ordered TaGe<sub>0.25</sub>Sn<sub>0.75</sub> in #215 / HSE06 (remark: without LO-TO splitting) / highest zone-center phonon 242 cm⁻¹
wolframite-type indium niobate / r2SCAN (remark: without LO-TO splitting) / highest zone-center phonon 807 cm⁻¹; vs experimental value: highest zone-centre phonon 817 cm⁻¹ (powder, Raman spectroscopy)
FrAg3S2 in P-3m1 / r2SCAN (remark: without LO-TO splitting) / highest zone-center phonon 353 cm⁻¹
ordered Hg<sub>0.5</sub>Cd<sub>0.5</sub>Se in #8, at 4 gigapascals / r2SCAN (remark: without LO-TO splitting) / highest zone-center phonon 206 cm⁻¹